{"compound": "BaSr2Zn2Si2", "space_group": "#166", "method": "r²SCAN+rVV10", "field gradient Vzz (Si) [×10²¹ V/m²]": -0.53, "field gradient's asymmetry (Si)": 0.00}
{"compound": "K2Fe(SO4)2·2H2O", "space_group": "#2", "method": "r²SCAN+U", "electrons per atom (filled shells, S 3p)": 1.2, "band centre from the valence band top (filled shells, S 3p) [eV]": -7.54, "electrons per atom (filled shells, O 2p)": 5.0, "band centre from the valence band top (filled shells, O 2p) [eV]": -4.55}
{"compound": "Cs2KIrF6", "space_group": "#225", "method": "r²SCAN", "volume [Å³/atom]": 18.8}
{"compound": "Hf2TiS6", "space_group": "#12", "method": "r²SCAN+rVV10", "quadrupole coupling size (Ti) [MHz]": 9.18, "highest NQR line (Ti) [MHz]": 1.97}
{"compound": "VNi2Rh", "space_group": "#59", "method": "r²SCAN", "interband ε2 (0.5 eV)": 77, "interband ε2 (0.75 eV)": 61, "interband ε2 (1 eV)": 54, "interband ε2 (1.25 eV)": 59, "interband ε2 (1.5 eV)": 63, "interband ε2 (2 eV)": 54}
{"compound": "La2Ir7", "space_group": "#194", "method": "r²SCAN", "electrons per atom (filled shells, La 5d)": 2.2, "band centre from the Fermi level (filled shells, La 5d) [eV]": -2.92, "electrons per atom (filled shells, La 4f)": 0.2, "band centre from the Fermi level (filled shells, La 4f) [eV]": -1.83, "electrons per atom (filled shells, Ir 5d)": 7.9, "band centre from the Fermi level (filled shells, Ir 5d) [eV]": -2.94}
{"compound": "Li2MgGeO4", "space_group": "Pmn21", "method": "HSE", "calculated band gap [eV]": 5.85, "experiment": "band gap = 5.47 eV (orthorhombic Pmn2_1, powder, 300 K, diffuse reflectance spectroscopy)"}
{"compound": "ordered CaPd2Sb1.5As0.5", "space_group": "#115", "method": "r²SCAN", "energy of formation [eV/atom]": -0.75}